First-principles data

We ran DFT-PBE on CaMnSe3 (I4/m) (remark: not the ground state) and found that its mean density of states in a window of roughly ±0.2 eV centred on E_F is 0.327 states/eV per atom and its largest single-site spin moment (m_max) is 3.037 μB.
When zincblende GaAs (F-43m) (on the lattice of AlAs) is calculated with revPBE+SOC, the computed band gap is 0.4 eV. In experiments on unstrained GaAs (sphalerite, F-43m), the band gap is 1.43 eV (at Γ).
We ran DFT (LDA) on Pd2As (Cmc21) and found that its computed band gap is 0.0 eV. In experiments on Pd2As (phase not stated), the band gap is 0 eV (a metal, no gap).
When ordered InSe0.75S0.25 (P3m1) (+0.75% biaxial strain in the (0001) plane) is calculated with PBE+D3(BJ), the perpendicular strain ε_⊥ along the (0001) normal is -0.506 %.
When Be12Mn (I4/mmm) is calculated with r²SCAN+rVV10 (remark: doubtful: it includes the strain energy of another functional's geometry), the heat of formation is -0.1 eV/atom.
We ran PBE+U on EuNi4C (P6/mmm) and found that its largest single-site spin moment (m_max) is 6.710 μB.
When Nb4CN3 (Cmmm) is calculated with LAK (remark: doubtful: it includes the strain energy of another functional's geometry), the heat of formation is -1.0 eV/atom.
When TaNbO5 (P1) (P1 order with 33% unlike pairs) is calculated with HSE06@PBE (remark: doubtful: the cell may not be fully relaxed), the computed band gap is 3.7 eV.
We ran WC on Mn4HgPb (P-6m2) (+2.4% biaxial strain in the (10-10) plane) and found that its computed band gap is 0.0 eV.
When L10 NiFe (P4/mmm) is calculated with DFT-r2SCAN (remark: doubtful), the average band velocity magnitude at E_F is 5.167 10⁵ m/s.
We ran DFT (LDA) on ordered Ge0.5Si0.5C (Amm2) (remark: doubtful: it includes the strain energy of another functional's geometry) and found that its heat of formation is 0.6 eV/atom.
We ran r²SCAN+D4 on demicheleite-(Br) (BiSBr) (Pnma) and found that its electron effective mass is 0.41 mₑ.
When Sr2SnPbO6 (I4/m) is calculated with DFT-PBEsol, the relative total energy (Pmm2 phase taken as zero) is -70.21 meV atom⁻¹.
When HfSi7C8 (P3m1) is calculated with DFT-PBE (remark: doubtful: it includes the strain energy of another functional's geometry), the heat of formation is -0.2 eV/atom.
We ran PBE+D4 on InAlAsSb (Pmm2) (remark: without LO-TO splitting) and found that its highest optical phonon frequency at Γ is 327 cm⁻¹.
When Cu3Au3InSn (Pmm2) is calculated with DFT (LDA), the heat of formation is 0.2 eV/atom.
When Ni2GeSi (Pmn21) is calculated with PET-OMat-S (machine-learned potential), the heat of formation is -0.4 eV/atom.
We ran CHGNet 0.3.0 (machine-learned potential) on a sheet of C (-2.4% biaxial strain in its plane) and found that its lowest ω_opt(Γ) (< 0 if imaginary) is 292.9 cm⁻¹.
We ran DFT-PBEsol on TaPtSi2 (P4/mmm) and found that its heat of formation is -0.5 eV/atom.
When a sheet of GeSb2Se4 is calculated with DFT (LDA) (remark: doubtful), the E_vac − E_VBM is 5.0 eV.
We ran HSE06@PBE on SiO2 (Cc) and found that its computed band gap is 7.4 eV. Measurements on SiO2 (P3121) find a band gap of 8.6 eV (XPS valence edge plus core-level electron energy loss onset).
We ran PET-MAD-S 1.6 (machine-learned potential) on HfZr2Ti2N5 (R-3m) (remark: without LO-TO splitting) and found that its highest optical phonon frequency at Γ is 556 cm⁻¹.
We ran DFT-PBE on zincblende BeTe and found that its Poisson's ratio ν_H in the Hill approximation is 0.211, its longitudinal wave velocity of the polycrystalline aggregate is 4.724 km/s, its speed of sound (shear waves, polycrystal) is 2.859 km/s and its elastic Debye temperature θ_D is 331.9 K.
We ran DFT-PBE on a sheet of TiVS4 (on the lattice of HfVS4) and found that its electron work function is 5.9 eV.
When HfZr2TiO8 (Pm) (+3.6% uniaxial strain along [100]) is calculated with PET-MAD-S 1.6 (machine-learned potential), the cell volume per atom is 20 Å³/atom.
When rock-salt RbBr (Fm-3m) (+3% biaxial strain in the (110) plane) is calculated with DFT-PBE, the lowest ω_opt(Γ) (< 0 if imaginary) is 57.69 cm⁻¹, the orientationally averaged electronic relative permittivity ε_r,∞ is 2.417 and the long-wavelength refractive index n_∞ averaged over polarisation directions is 1.555. When unstrained RbBr (Fm-3m) is measured, the refractive index is 1.553 (powder, at 589 nm, grain immersion in white light). When unstrained RbBr (rock-salt, Fm-3m) is measured, the electronic permittivity is 2.33 (square of optical refractive index).
We ran DFT (LDA) on PtNi3Si4 (R3) (+2.4% uniaxial strain along [0001], other dimensions held) and found that its computed band gap is 0.0 eV.
When 2H delafossite AgAlO2 is calculated with DFT-PBEsol, the static ε_r is 11.
When Sc2ZnSnO6 (P-6m2) is calculated with DFT-PBEsol, the orientationally averaged effective hole mass (harmonic average) is 4.808 mₑ.
We ran RPBE on Al4PAs3 (Pmm2) and found that its electron effective mass is 0.32 mₑ.
We ran DFT-PBEsol on SrCu2Sb2 (P4/nmm) and found that its cell volume per atom is 22 Å³/atom.
When Cd7Sn (P4/mmm) is calculated with DFT-PBEsol, the mean density of states in a window of roughly ±0.2 eV centred on E_F is 0.365 states/eV per atom.